When a (110)-oriented surface of Sc-Hf-Rh compound ScHf4Rh5 [P4/mmm, tetragonal] (6.9 Å thick film) is calculated with HSE06, the calculated band gap Eg is 0.0 eV.
When a (11-20)-oriented surface of lithium uranium nitride Li2UN2 [P-3m1, trigonal] (6.9 Å thick film) is calculated with mBEEF, the calculated band gap Eg is 0.0 eV.
When the (110) surface of Li3NbO4 [Pmn21] (8.5 Å film) is calculated with r²SCAN, the calculated band gap Eg is 5.8 eV.
When the barium niobium chromium oxide Ba3Nb2CrO9 [P-3m1, trigonal] is calculated with PBEsol+DMFT, the calculated band gap Eg is 0.0 eV.
We ran PBEsol on the (10-10) surface of SnGe [P63mc] (7.5 Å film, hydrogen-capped) and found that its calculated band gap Eg is 0.7 eV.
We ran HSE06+D3(BJ) on a nanosheet of V2CS2 [P-3m1, trigonal] (1 layer thick) and found that its calculated band gap Eg is 0.0 eV.
When a (10-10)-oriented surface of Ta-Nb compound Ta2Nb [P-3m1, trigonal] (16.1 Å thick film) is calculated with HSE06, the calculated band gap Eg is 0.0 eV.
When a nanosheet of Ta2BSe2 [R-3m, rhombohedral] (2 monolayers) is calculated with LDA (VWN), the calculated band gap Eg is 0.0 eV.
Experiment gives bulk Zr0.5Ti0.5O2 (alloy, Pbcn) a band gap of 3.65 eV (diffuse reflectance at room temperature). When a (100)-oriented surface of ordered Zr0.5Ti0.5O2 [P-421m, tetragonal] (9.4 Å thick film) is calculated with HSE06, the calculated band gap Eg is 4.6 eV.
We ran PBEsol on the magnesium scandium oxide MgSc2O [R3m, rhombohedral] and found that its calculated band gap Eg is 0.0 eV.
We ran PBEsol on a (110) slab of Sn (~8 Å thick, outermost Sn replaced by Ge) and found that its calculated band gap Eg is 0.0 eV.
We ran HISS on ordered Ga0.6Al0.4P [Imm2, orthorhombic] and found that its calculated band gap Eg is 2.6 eV.